DFT results

Q: What does r2SCAN+rVV10 give for In2Cd2Se5 (space group R3m, #160) (without spin polarization)?
A: The energy of formation is -0.68 eV/atom.

Task: estimate the r2SCAN meta-GGA result for a (113) slab of Rh2TiScSbTe (space group P-4m2, #115).
Answer: surface energy 1.42 J/m2

Q: What does r2SCAN meta-GGA give for Ru13Ti8Ge7 (space group P1, #1)?
A: The density is 9.41 g/cm³, the cohesive energy is 5.95 eV/atom and the states at Fermi level is 0.178 per eV per atom.

Task: estimate the r2SCAN+rVV10 result for a (010) slab of InMg2CuSe4 (space group Cm, #8).
Answer: surface energy 0.56 J/m2

Task: estimate the HSE06 hybrid DFT result for WPbO4 (space group P21/m, #11).
Answer: theoretical least direct gap 5.12 eV, theoretical band gap with spin-orbit coupling 4.65 eV, density 5.80 g/cm³ and energy above competing phases 30 meV/atom
Experiment gives WPbO4 (I41/a) a band gap of 4.7 eV (thermoluminescence and photocurrent). Experiment gives WPbO4 (stolzite, tetragonal, I41/a) a density of 8.411 g/cm³ (X-ray).

Q: What does HSE06 hybrid DFT give for LiYH4 (space group P21/m)?
A: The theoretical band gap is 0.95 eV.

Task: estimate the HSE06 hybrid DFT result for Ag2CaO4 (space group C2/c, #15).
Answer: theoretical band gap 2.31 eV

Q: What does HSE06 hybrid DFT give for Tl4TiO4 (space group P42/n)?
A: The theoretical band gap is 2.58 eV.